{"formula": "La₃TaV₂O₉", "sg": "P2₁/c", "xc": "r²SCAN+U", "net magnetization [μB per atom]": 0.00}
{"formula": "Ag₂PdO₃(112̄0)", "sg": "R3c", "xc": "DFT-r2SCAN", "specific surface energy [J m-2]": 0.71}
{"formula": "ZrNbN", "sg": "P4/nmm", "xc": "DFT-r2SCAN", "atomic volume [Å^3/atom]": 14.2}
{"formula": "Ti₄Ge₂N₇", "sg": "R3̄m", "xc": "DFT-r2SCAN", "optical transmission window width above the lowest-energy plasmon [eV]": 0.00, "hyperbolic window width ΔE [eV]": 0.51, "C* value in CIELAB colour space": 18, "perceptual lightness L*": 42, "redness (a*)": 9, "b* color value (+ yellow, − blue)": -16}
{"formula": "Mn₃Co₄Ge(112)", "sg": "I4/mmm", "xc": "DFT-r2SCAN", "workfunction [eV]": 4.01}
{"formula": "Cu₂ZnIn₂S₅", "sg": "Cm", "xc": "strained cells' levels (r²SCAN, without spin-orbit coupling)", "DP constant for holes [eV]": 1.4}
{"formula": "ScTa3O6", "sg": "P6322", "xc": "DFT-r2SCAN", "net magnetization [μB per atom]": 0.00}
{"formula": "CsK₃Fe₄Si₄O₁₆", "sg": "P2₁", "xc": "r²SCAN+U+rVV10", "net magnetization [μB per atom]": 0.00}
{"formula": "GaIrTeO₆", "sg": "P4₂nm", "xc": "DFT-HSE06", "net magnetization [μB per atom]": 0.00}
{"formula": "Ti₂TaNbO₈", "sg": "P1", "case": "double counting: following, bands: r2scan, kelvin: 600, wavelength: 633", "xc": "r²SCAN+DMFT at 600 K with no U on the anions, paramagnetic, at long wavelengths", "long-wavelength refractive index from DMFT": 2.55}
{"formula": "Cu₂InGaO₄", "sg": "P3̄m1", "xc": "DFT-HSE06", "electron complexity factor (HSE06)": 1, "HSE06 conduction-band effective mass in the light-mass direction [m₀]": 0.46, "HSE06 electron effective mass along the heaviest direction [m₀]": 0.47, "HSE06 minimum direct CB1–CB2 splitting near the CBM [eV]": 1, "assured n-type complexity factor calculated with the HSE06 hybrid functional": 1, "assured conduction-band density of states effective mass at the HSE06 level [m₀]": 0.46}
{"formula": "ScTi₃B₆", "sg": "Amm2", "xc": "DFT-r2SCAN", "elastic shear modulus [GPa]": 218, "elastic modulus [GPa]": 493}
{"formula": "SbAs7Cl20", "sg": "P1", "xc": "derived from the Bethe-Salpeter equation (on r²SCAN's bands) and from G0W0 with the Bethe-Salpeter equation (from r²SCAN)", "exciton singlet–triplet splitting normalised by the singlet energy [%]": 61}
{"formula": "Ag₂ZnGeS₄", "sg": "P4̄2m", "case": "temperature: 900, bands: hse06, carriers: holes, doping: 19", "xc": "AMSET without the carriers' screening of phonons (r²SCAN's bands fitted to HSE06's, with spin-orbit coupling)", "p-type Seebeck coefficient S (10¹⁹ cm⁻³, 900 K, AMSET) [μV K⁻¹]": 585, "AMSET-calculated p-type power factor maximized over carrier concentration at 900 K [μW/(cm K²)]": 10.7, "peak thermoelectric power factor (PF) for holes along the most favorable axis calculated with AMSET at 900 K [μW/(cm K²)]": 11.9, "AMSET p-type PF_best/PF_worst at 900 K and the optimal doping for the best axis": 1.4, "ZT_max (p-type, T = 900 K, κph assumed)": 0.72}
{"formula": "Na₂ZnSnSe₄", "sg": "I4̄2m", "xc": "DFT-r2SCAN", "volumetric mass density [g cm⁻³]": 4.66, "energy above the convex hull of competing phases [meV per atom]": 39, "cohesive energy [eV/atom]": 3.00}
{"formula": "RbGaSnTe4", "sg": "P4/nbm", "case": "temperature: 300", "xc": "r²SCAN+rVV10", "lattice thermal conductivity along the c axis at room temperature (BTE, r2SCAN) [W/m-K]": 1.94}
{"formula": "GeAsTe₃", "sg": "R3̄", "case": "temperature: 300", "xc": "r²SCAN+rVV10", "largest principal value of the r2SCAN BTE lattice thermal conductivity tensor at room temperature [W/m-K]": 1.78, "isotopically pure average lattice thermal conductivity at room temperature (r2SCAN, BTE) [W/m-K]": 1.39, "four-phonon (4ph) share of scattering among the phonons responsible for heat transport at room temperature from the Peierls–Boltzmann equation in r2SCAN [%]": 9.5, "phonon mean free path at 50% cumulative lattice thermal conductivity at room temperature (BTE, r2SCAN) [nm]": 39.6, "phononic thermal conductivity κph parallel to the crystallographic a axis at room temperature from the BTE at the r2SCAN level [W/m-K]": 1.78, "b-axis κl at room temperature obtained by solving the BTE with the r²SCAN functional [W/m-K]": 1.78}
{"formula": "Ga₆ON₅(0001)", "sg": "R3m", "xc": "DFT-r2SCAN", "remark": "may be polar", "specific surface energy [J m-2]": 0.70}
{"formula": "Y₄Zr₃O₁₂", "sg": "P1̄", "xc": "DFT-r2SCAN", "ΔHf [eV/atom]": -3.84}
{"formula": "RuBe₃", "sg": "Pnma", "xc": "r²SCAN with the gap of HSE06, with independent particles", "imaginary refractive index k of the film at 193 nm": 2.28, "refractive index n of the film at 193 nm": 1.90, "thickness for OD 3 at 193 nm [nm]": 46}
{"formula": "Ba2SrCoO4(O2)", "sg": "P-1", "xc": "r²SCAN+U", "atomic volume [Å^3/atom]": 16.9}
{"formula": "YW₄C₄(121)", "sg": "I4/m", "xc": "DFT-r2SCAN", "workfunction [eV]": 4.40}
{"formula": "Ga₂Ge₂As(105)", "sg": "I4₁/amd", "xc": "DFT-r2SCAN", "workfunction [eV]": 4.34}
{"formula": "Mo₃O₇F₂", "sg": "Amm2", "xc": "DFT-r2SCAN", "K0 [GPa]": 190}
{"formula": "V₂B₂N₂(BF₄)F₃", "sg": "P312", "xc": "r²SCAN+U+rVV10", "computed min. direct gap [eV]": 2.70}
{"formula": "NbO₂", "sg": "P2₁/c", "xc": "r²SCAN+rVV10", "atomic volume [Å^3/atom]": 11.7, "experimental value": "NbO2 (I41/a): volume = 11.72 Å³/atom (diffraction)"}
{"formula": "Sr₃CaCo₄N₄", "sg": "Pmmm", "xc": "DFT-r2SCAN", "elastic shear modulus [GPa]": 53, "elastic modulus [GPa]": 133}
{"formula": "MnF₂", "sg": "C2/m", "xc": "r²SCAN+U", "remark": "the magnetic order is undecided", "net magnetization [μB per atom]": 0.00}
{"formula": "ScTi3N4", "sg": "Pm-3m", "case": "(100) surface", "xc": "DFT-r2SCAN", "specific surface energy [J m-2]": 1.38}
{"formula": "Cu₂CdO₄", "sg": "I4₁/a", "case": "temperature: 300", "xc": "Boltzmann equation in PET-MAD, on a structure that the potential relaxed and DFT didn't", "coherence fraction κC/κL at room temperature (MLIP, BTE) [%]": 4.41, "four-phonon scattering fraction for heat-carrying phonons at room temperature (BTE, MLIP) [%]": 5.0, "MLIP-BTE mean free path Λ50 at 50% thermal conductivity accumulation at room temperature [nm]": 43.3, "a-axis lattice thermal conductivity at room temperature (BTE, machine-learned potential) [W/m-K]": 8.08, "b-axis lattice thermal conductivity at room temperature (machine-learned interatomic potential, phonon BTE) [W/m-K]": 8.08, "c-axis lattice thermal conductivity at room temperature from the Boltzmann transport equation with a machine-learned potential [W/m-K]": 8.50}
{"formula": "chalcocyanite (CuSO₄)", "xc": "r²SCAN+U", "computed bandgap energy [eV]": 2.09}
{"formula": "PdGe", "sg": "Cmcm", "xc": "DFT-r2SCAN", "volumetric mass density [g cm⁻³]": 9.23, "energy above the convex hull of competing phases [meV per atom]": 187, "cohesive energy [eV/atom]": 4.22, "electronic DOS g(EF) [per eV per atom]": 0.33}